With HSE06 hybrid DFT, we obtain for Rb<sub>2</sub>LiYF<sub>6</sub> (Fm-3m) a calculated energy band gap of 9.2 eV.
With HSE06+D3, we obtain for Be2C (Fm-3m) a calculated energy band gap of 1.9 eV.
Calculations on C2NS4 (P1) (no spin) with r²SCAN+D4 yield a calculated energy band gap of 1.2 eV.
Calculations on ordered Rb₀.₅K₀.₅NO₃ (R3m, no. 160) with r2SCAN meta-GGA yield a calculated energy band gap of 3.6 eV.
With r2SCAN meta-GGA, we obtain for Mn<sub>6</sub>Ru<sub>2</sub>Ag (I4/mmm) a calculated energy band gap of 0.0 eV.
With r²SCAN+rVV10, we obtain for CdTe (P6<sub>4</sub>22) a calculated energy band gap of 0.6 eV. As measured, CdTe (phase not stated) has a band gap of 1.5 eV (rounded value).
Calculations on CsTl<sub>3</sub>Te<sub>4</sub> (I422) with HSE06 hybrid DFT yield a calculated energy band gap of 1.2 eV.
Calculations on RbAuZrTe3 (P21/m) with HSE06 hybrid DFT yield a calculated energy band gap of 0.5 eV.
Calculations on La2PuCu2 (P4/mbm) with GGA-PBE yield a calculated energy band gap of 0.0 eV.
Calculations on NdTcB<sub>2</sub>O<sub>8</sub> (P-1) with r²SCAN+rVV10 (remark: 4f levels left out) yield a calculated energy band gap of 3.8 eV.
With HSE06 hybrid DFT, we obtain for TaO<sub>2</sub>Br<sub>2</sub> (P-1) a calculated energy band gap of 1.7 eV.
With r²SCAN+rVV10, we obtain for Mg<sub>2</sub>ZrI<sub>6</sub> (P3m1) a calculated energy band gap of 1.1 eV.
Calculations on Mg<sub>2</sub>RuH<sub>4</sub> (Cmcm) with HSE06 hybrid DFT yield a calculated energy band gap of 1.6 eV.
With r²SCAN+U+rVV10, we obtain for Mg2NiReO6 (R3) a calculated energy band gap of 0.2 eV.
With HSE06 hybrid DFT, we obtain for B<sub>2</sub>O<sub>2</sub>NH (Cc) a calculated energy band gap of 7.8 eV.
With G0W0 with spin-orbit coupling, we obtain for Cs2Pt3S4 (Fmmm) a calculated energy band gap of 2.8 eV.
Calculations on KAgH<sub>2</sub> (I4/mcm) with HSE06 hybrid DFT yield a calculated energy band gap of 0.9 eV.
Calculations on KLaSiSe<sub>4</sub> (P2<sub>1</sub>) with HSE06 hybrid DFT yield a calculated energy band gap of 3.0 eV.
Calculations on C<sub>2</sub>N<sub>2</sub>S (Pmn2<sub>1</sub>) with r²SCAN+D4 yield a calculated energy band gap of 4.6 eV.
With r2SCAN meta-GGA, we obtain for CsSb3F10 (Cm) a calculated energy band gap of 4.6 eV.
With HSE06+D3, we obtain for CrGa (Fd-3m) a calculated energy band gap of 0.0 eV.
With r²SCAN+rVV10, we obtain for NiTi<sub>2</sub>S<sub>4</sub> (Cm) a calculated energy band gap of 0.0 eV.
With HSE06 hybrid DFT, we obtain for antifluorite Li<sub>2</sub>O a calculated energy band gap of 6.7 eV. Experimentally, it has a band gap of 8.0 eV (single crystal).
Calculations on Cs<sub>2</sub>SnAs<sub>2</sub> (Ibam) with HSE06 hybrid DFT yield a calculated energy band gap of 1.6 eV.
Calculations on Al2B3O6N (R3m) with HSE06 hybrid DFT yield a calculated energy band gap of 7.8 eV.
Calculations on Na<sub>2</sub>(NO<sub>2</sub>)(NO<sub>3</sub>) (P1) with DD-r²SCANH yield a calculated energy band gap of 7.8 eV.
With HSE06 hybrid DFT, we obtain for layered LiCoO2 (R-3m) a calculated energy band gap of 4.2 eV.
With HSE06 hybrid DFT, we obtain for Ba<sub>3</sub>SnO<sub>4</sub>(O<sub>2</sub>) (Cmmm) a calculated energy band gap of 3.8 eV.
With HSEsol, we obtain for LuHSe (P6<sub>3</sub>/mmc) a calculated energy band gap of 2.6 eV.
With r2SCAN meta-GGA, we obtain for MnAs (P6/mmm) a calculated energy band gap of 0.0 eV. In experiments on MnAs (P63/mmc), the band gap is 0 eV (a metal, no gap).
Calculations on LiBO<sub>2</sub> (Cc) with DD-RSH-CAM yield a calculated energy band gap of 12.6 eV. As measured, LiBO2 (P21/c) has an optical gap of 7.56 eV (vacuum-UV transmission cutoff).
With GGA-PBE, we obtain for PrOBr (P4/nmm) (remark: 4f levels left out) a calculated energy band gap of 4.6 eV.